Computed values

- SrSnO3 (strontium stannate) (No. 74), shear strain of +2.25% between the [010] and [100] directions: PBEsol (remark: without LO-TO splitting) highest Γ-point phonon frequency 729 cm-1
- SiH3Br (bromosilane) (No. 36), P = 4 GPa: rVV10 (remark: without LO-TO splitting) highest Γ-point phonon frequency 2297 cm-1
- ordered In0.75Ga0.25N (No. 156): PBEsol (remark: without LO-TO splitting) highest Γ-point phonon frequency 649 cm-1
- delafossite AgInO2 (R-3m), +2% uniaxial strain along [11-20]: SOGGA (remark: without LO-TO splitting) highest Γ-point phonon frequency 601 cm-1; vs observed: unstrained AgInO2 (3-layer polytype, R-3m): highest zone-centre phonon = 614 cm⁻¹ (powder, Raman)
- Ti2W (No. 12): r2SCAN (remark: without LO-TO splitting) highest Γ-point phonon frequency 255 cm-1
- K2NbRuO6 (P4/mmm): PBEsol (remark: doubtful; without LO-TO splitting) highest Γ-point phonon frequency 799 cm-1
- LaCuAs2 (No. 166): PET-MAD-S 1.6 (machine-learned potential) (remark: without LO-TO splitting) highest Γ-point phonon frequency 132 cm-1
- rock-salt lead telluride (No. 225), +3.6% uniaxial strain parallel to [111]: GFN1-xTB (tight binding) (remark: without LO-TO splitting) highest Γ-point phonon frequency 31 cm-1; vs observed: unstrained PbTe (Fm-3m): highest zone-centre phonon = 31.7 cm⁻¹ (a transverse optical mode, at 300 K)
- Sr4GeTeI2 (No. 10), ε = +3% along [100], all other strain components zero: PET-OMAD-S (machine-learned potential) (remark: without LO-TO splitting) highest Γ-point phonon frequency 156 cm-1
- BaIrRhO6 (P312), +0.5% uniaxial strain along [0001]: SevenNet-0 (machine-learned potential) (remark: without LO-TO splitting) highest Γ-point phonon frequency 591 cm-1
- rock-salt zirconium carbide (No. 225): PET-OMat-S (machine-learned potential) (remark: without LO-TO splitting) highest Γ-point phonon frequency 360 cm-1; vs observed: zone-centre TO phonon = 13 THz, or 434 cm⁻¹ (zone-centre optical mode, TO and LO not distinguished)
- BSeF (Amm2): r²SCAN+D3(BJ) (remark: without LO-TO splitting) highest Γ-point phonon frequency 1339 cm-1
- Zn2SiO4 (Fd-3m): PBEsol (remark: without LO-TO splitting) highest Γ-point phonon frequency 802 cm-1
- NbNi4 (No. 87), with the lattice vectors of NbPt4: r2SCAN (remark: without LO-TO splitting) highest Γ-point phonon frequency 118 cm-1
- InGa6P7 (No. 44), +0.8% biaxial strain parallel to (001): PBEsol (remark: without LO-TO splitting) highest Γ-point phonon frequency 376 cm-1
- MgZn3SSe3 (No. 8): PET-OMat-S (machine-learned potential) (remark: without LO-TO splitting) highest Γ-point phonon frequency 323 cm-1